{"formula": "hexagonal Ru2Ge", "sg": "P-62m, #189", "xc": "HSE06 hybrid DFT", "calculated band gap [eV]": 0.00}
{"formula": "Ga5PAs3Sb", "sg": "R3m", "xc": "r2SCAN0", "calculated band gap [eV]": 1.36}
{"formula": "rhombohedral LaSc2N", "sg": "R-3m, #166", "xc": "HSE06 hybrid DFT", "calculated band gap [eV]": 0.00}
{"formula": "tetragonal La2MgO2", "sg": "I4/mmm, #139", "xc": "HSE06 hybrid DFT", "calculated band gap [eV]": 0.00}
{"formula": "tetragonal WPtAg", "sg": "P4/nmm, #129", "case": "(001) in-plane biaxial strain of +1.2%", "xc": "r2SCAN meta-GGA", "calculated band gap [eV]": 0.00}
{"formula": "monoclinic HgZnCdSe3", "sg": "Cc, #9", "case": "uniaxial strain ε = -1% along [010]", "xc": "WC", "remark": "doubtful: the gap is so narrow that the bands may be crossed or inverted", "calculated band gap [eV]": 0.07}
{"formula": "trigonal LaCuS2", "sg": "P3m1, #156", "case": "+0.75% shear deformation between [0001] and [1-100]", "xc": "HSE06 hybrid DFT", "calculated band gap [eV]": 2.70}
{"formula": "orthorhombic NbNi2", "sg": "Immm, #71", "xc": "LDA (VWN)", "calculated band gap [eV]": 0.00}
{"formula": "triclinic Mo4Cr", "sg": "P-1, #2", "xc": "rSCAN", "calculated band gap [eV]": 0.00}
{"formula": "Ga2Al3N5", "sg": "I4/mmm", "case": "at 6 GPa", "xc": "HSE06 hybrid DFT", "calculated band gap [eV]": 3.57, "experimental value": "Al0.6Ga0.4N (alloy, wurtzite, P63mc): band gap 4.72 eV (film, 295 K, optical transmission)"}
{"formula": "tetragonal HfCu2Zn", "sg": "P4/mmm, #123", "case": "at the lattice parameters of HfIr2Zn", "xc": "DFT (PBEsol)", "calculated band gap [eV]": 0.00}
{"formula": "davemaoite (CaSiO3)", "sg": "Pm-3m, #221", "xc": "r2SCANh", "calculated band gap [eV]": 5.85}
{"formula": "rhombohedral RbCrF6", "sg": "R-3, #148", "case": "(0001) in-plane biaxial strain of -3.6%", "xc": "PBEsol+DMFT", "calculated band gap [eV]": 0.00}
{"formula": "cubic Sc3FeO", "sg": "Pm-3m, #221", "case": "(111)-plane biaxial strain: -1.5%, cell clamped out of plane", "xc": "DFT (PBEsol)", "calculated band gap [eV]": 0.00}
{"formula": "tetragonal KNaCdTe2", "sg": "I-4m2, #119", "case": "at the lattice parameters of KNaHgTe2", "xc": "GW (G0W0 from r2SCAN)", "calculated band gap [eV]": 2.13}
{"formula": "rock-salt GaN", "sg": "Fm-3m", "case": "+1% uniaxial strain along [001]", "xc": "HSE06 hybrid DFT", "calculated band gap [eV]": 1.78, "experimental value": "unstrained GaN (hexagonal, P63mc): band gap 3.4 eV"}
{"formula": "monoclinic ZrWVN2", "sg": "Cc, #9", "xc": "vdW-DF-cx", "calculated band gap [eV]": 0.00}
{"formula": "2H-WS2", "sg": "P6_3/mmc, #194", "case": "uniaxial strain ε = +0.75% along [11-20]", "xc": "DD-r2SCANH", "calculated band gap [eV]": 1.50, "experimental value": "WS2 (layered van der Waals crystal, P63/mmc): band gap 1.4 eV (300 K, ionic liquid-gated ambipolar transistor transfer curves)"}
{"formula": "cubic CaGeF6", "sg": "Fm-3m, #225", "case": "under 4 GPa", "xc": "r2SCANh", "calculated band gap [eV]": 8.79}
{"formula": "orthorhombic FeIrSi8", "sg": "Cmmm, #65", "xc": "HSE12s", "calculated band gap [eV]": 0.00}
{"formula": "InPbSb2", "sg": "R-3m", "xc": "r2SCAN meta-GGA", "calculated band gap [eV]": 0.00}
{"formula": "tetragonal MgNb2Si2", "sg": "P4/mbm, #127", "case": "at the lattice parameters of MgMo2Si2", "xc": "r2SCAN meta-GGA", "calculated band gap [eV]": 0.00}
{"formula": "hexagonal KBrF2", "sg": "P6_3/mmc, #194", "xc": "HSE06 hybrid DFT", "calculated band gap [eV]": 4.33}
{"formula": "hexagonal VFeBi", "sg": "P6_3/mmc, #194", "xc": "HSE12", "remark": "doubtful: the cell isn't fully relaxed", "calculated band gap [eV]": 0.00}
{"formula": "cubic Fr2PdH6", "sg": "Fm-3m, #225", "case": "under 1 GPa", "xc": "HSE06 hybrid DFT", "calculated band gap [eV]": 4.32}
{"formula": "rhombohedral Ba2Rh2Zn", "sg": "R-3m, #166", "xc": "HSE06 hybrid DFT", "calculated band gap [eV]": 0.00}
{"formula": "tetragonal BaSiN2", "sg": "I-42d, #122", "case": "(110)-plane biaxial strain: +2.4%, cell clamped out of plane", "xc": "DFT (PBEsol)", "calculated band gap [eV]": 2.14, "experimental value": "unstrained BaSiN2 (Cmce): band gap 4.1 eV (powder, diffuse reflectance)"}
{"formula": "Cd2Pb2BiAs3", "sg": "C2", "case": "on the lattice of Cd2Sn2BiAs3", "xc": "r2SCAN meta-GGA", "calculated band gap [eV]": 0.00}
{"formula": "tetragonal CdS", "sg": "P4_2/mnm, #136", "case": "[110] axis strained by -3.6%, remaining dimensions unchanged", "xc": "GW (G0W0 from HSE06)", "calculated band gap [eV]": 2.60, "experimental value": "unstrained CdS (hexagonal): band gap 2.5 eV (direct, bulk)"}
{"formula": "orthorhombic AsOF", "sg": "Pna2_1, #33", "xc": "revPBE0", "calculated band gap [eV]": 6.28}
{"formula": "tetragonal InBiV2O8", "sg": "I-4m2, #119", "xc": "DD-r2SCANH", "calculated band gap [eV]": 3.95}
{"formula": "triclinic PtS2Cl6", "sg": "P-1, #2", "case": "under 2 GPa", "xc": "DD-PBE0", "calculated band gap [eV]": 3.35}